Calculated properties

PBE+D3(BJ) gives I substituting for Se (next to 1 Pt and 2 Sn) in Sn3PtS6Se2 (P1) (1 in 4) a ΔE_sub of 0.31 eV.
HSE06@PBE predicts that a 2D slab of Ga6TeSe3S2 (Cm, #8) (thickness 1 layer) (remark: doubtful) has an E_vac − E_CBM of 3.62 eV.
r2SCAN gives the (101) facet of cooperite (PtS) (9.0-Å-thick slab) an E_vac − E_CBM of 5.06 eV.
PBE gives a neutral Zr_Sn center in ZrSnSe4 (Imma, #74) (24-site supercell, all Δμ = 0 relative to the elemental phases) an E_f of -3.26 eV.
vdW-DF-C09 gives Cu substituting for Ni in NiB (Cmcm) (12.5% Cu) a density of states within about 0.4 eV of the Fermi energy of 0.363 states/eV per atom.
PBEsol predicts that Hf2TaNbB8 (Pmmm) has a formation enthalpy of -0.93 eV atom⁻¹.
PBE gives a neutral V_Mg center in MgPt2In3 (R3m, #160) (supercell size: 24 atoms) a mean outward relaxation of the nearest neighbours around the defect of 0.079 angstrom and a max. displacement of host atoms of 0.094 angstrom.
PBEsol+D3 gives a neutral P vacancy in zinc-blende GaP (F-43m) (32-atom cell, Ga-rich) (remark: doubtful: it includes the strain energy of another functional's geometry) an E_f of 2.76 eV.
r2SCAN gives the (001) MoCrSi2 surface (P21, #4) (14.1-Å-thick slab) a density of states within about 0.2 eV of the Fermi energy of 0.766 states/eV per atom.
PBE+D3(BJ) gives SnMoSe2S2 (Pm, #6) a density of states within about 0.4 eV of the Fermi energy of 0.310 states/eV per atom.
As measured, GeP (C2/m) has a volume of 20.75 Å³/atom (90 K, diffraction). PBE+D3(BJ) predicts that GeP (C2/m) has a volume of 19.7 Å3/atom.
Experiment gives GeSe (Pnma) a band gap of 1.0 eV (single crystal, optical absorption). PBE gives alpha-GeSe (Pnma) a theoretical electronic band gap of 0.62 eV.